DFT results

1. ordered Hg₀.₅Zn₀.₅S₀.₇₅Se₀.₂₅ (space group P3m1, no. 156): GGA-PBEsol (remark: without LO-TO splitting) top optical phonon 326 cm⁻¹
2. GaBP₂ (space group P3m1, no. 156), +1.6% equibiaxial strain in (0001): PBE+D3(BJ) volume 16.2 Å³ per atom
3. TiSi₂O₆ (space group C2, no. 5), at 2.5 gigapascals: HSE calculated smallest direct gap 6.168 eV
4. chalcopyrite magnesium silicon arsenide: PET-OMAD-S (machine-learned potential) bulk modulus 60 GPa
5. CdCoBr4, sheet: r²SCAN ionization potential 6.91 eV
6. Al4NPAs2 (space group P-42m): GGA-PBEsol volume 18.4 Å³ per atom
7. ordered Mg₀.₂₅Zn₀.₇₅O (space group Cm, no. 8), +2.4% equibiaxial strain in (100): GGA-PBEsol lattice constant a 11.60 Å, lattice constant b 3.328 Å, lattice constant c 5.736 Å, density 4.908 g/cm³, mean distance to the nearest neighbour 1.983 Å, shortest distance from Zn to its first shell of neighbours 1.974 Å
8. ordered Sn₀.₇₅Si₀.₂₅O₂ (space group Immm, no. 71), +2.25% equibiaxial strain in (001): GGA-PBE volume 12.0 Å³ per atom
9. ordered Sn₀.₅Ge₀.₅O₂ (space group I4₁md, no. 109): GGA-PBEsol energy of formation -1.72 eV per atom
10. gallium orthophosphate (GaPO₄) (space group I4̄, no. 82): MACE-MPA-0 (machine-learned potential) (remark: without LO-TO splitting) top optical phonon 1008 cm⁻¹
11. Mo2SSe2Te (space group P3m1): r2SCAN+rVV10 (remark: doubtful: it includes the strain energy of another functional's geometry) energy of formation -0.67 eV per atom
12. nickel (Ni) (space group I4/mmm, no. 139): PET-OMat-S (machine-learned potential) highest zone-centre vibration of the computed cell 292.2 cm⁻¹
13. ordered In₀.₇₅Ga₀.₂₅As (space group Cm, no. 8): GGA-PBE lowest optical phonon at the zone centre (negative if imaginary) 40.03 cm⁻¹
14. InSbCl₃I₃ (space group P3, no. 143): HSE06@PBE calculated band gap 2.78 eV
15. Co3Zn2O8 (space group P63mc), +0.5% biaxial strain in the (0001) plane: r²SCAN largest spin moment on one atom 0.687 μB, energy relative to the unstrained cell 0.511 meV/atom, mean in-plane stress, positive in tension 1.798 GPa
16. InPb₂N (space group P6₃/mmc, no. 194): MACE-MPA-0 (machine-learned potential) elastic constant C44 5.70 GPa, Poisson's ratio (Hill average) 0.362, longitudinal speed of sound in a polycrystal 2.296 km/s, transverse speed of sound in a polycrystal 1.067 km/s, elastic Debye temperature 123.3 K
17. CrMnSe₂ (space group P3̄m1, no. 164), at 5 gigapascals: GGA-PBE (remark: not the ground state) change in volume -6.590 %
18. TiMo₂SnS₈ (space group C2/m, no. 12), [100] axis strained uniaxially by +0.75%: GGA-PBEsol volume 19.6 Å³ per atom
19. vanadium(III) oxide chloride (VOCl) (space group Pmmn, no. 59): DFT-LDA (remark: doubtful: it relaxed to a cell whose proportions differ from the given one's by over 8%) volume 15.0 Å³ per atom [experiment: volume 16.44 Å³/atom (diffraction)]
20. PtNiSi2 (space group P21/m), Pm order with 50% unlike pairs: r²SCAN density of states within about 0.4 eV of the Fermi level 0.303 states/eV per atom
21. PZO (PbZrO₃) (space group I4/m, no. 87): GGA-PBE density 6.385 g/cm³, mean distance to the nearest neighbour 2.039 Å, lattice constant a 13.44 Å, lattice constant c 3.992 Å, mean distance from the Zr site to its 4 nearest neighbours 2.025 Å [experiment: PbZrO3 (Pbam): density 8.3 g/cm³]
22. AuCuV₂Se₄ (space group P6̄m2, no. 187), at 15 gigapascals: GGA-PBE lattice constant a 3.116 Å, lattice constant c 15.73 Å, density 8.516 g/cm³, mean distance to the nearest neighbour 2.343 Å, shortest distance from V to its first shell of neighbours 2.394 Å, longest distance from V to its first shell of neighbours 2.407 Å
23. calcite-type manganese(II) carbonate: SCAN (remark: not the ground state) calculated band gap 2.86 eV
24. rock-salt CdTe (space group Fm-3m), -0.75% uniaxial strain along [110]: PET-OMat-S (machine-learned potential) energy relative to the unstrained cell 0.242 meV/atom, uniaxial stress, positive in tension -0.358 GPa
25. ordered ScIn₀.₅Ga₀.₅O₃ (space group P3̄m1, no. 164), +1% equibiaxial strain in (0001): r2SCAN0 calculated smallest direct gap 4.697 eV
26. ordered AlSe₀.₅S₀.₅ (space group R3m, no. 160), in the Ga₂SeS lattice: PBE+D3(BJ) hole mass (harmonic mean over directions) 0.453 m_e
27. FeNi (space group R3̄m, no. 166), in the FePd lattice: DFT-LDA net moment 1.76 μB per atom [experiment: unstrained FeNi (alloy, Fm-3m): saturation moment per atom 1.64 μB (magnetic induction)]
28. MgZnSnO₄ (space group Imma, no. 74): GLLB-SC calculated smallest direct gap 3.761 eV
29. ordered Sc₀.₈Al₀.₂N (space group C2/m, no. 12): GGA-PBE calculated band gap 0.24 eV
30. inverse perovskite Sc₃InN: SevenNet-l3i5 (machine-learned potential) (remark: without LO-TO splitting) top optical phonon 341 cm⁻¹
31. thortveitite-type magnesium pyroarsenate (space group C2/m, no. 12), [100] axis strained uniaxially by +1.6%: GGA-PBEsol (remark: without LO-TO splitting) top optical phonon 962 cm⁻¹ [experiment: unstrained Mg2As2O7 (C2/m): highest zone-centre phonon 1006 cm⁻¹ (powder, highest infrared absorption maximum)]
32. CdHgPBr (space group Pmm2): HSE06@PBE calculated smallest direct gap 1.879 eV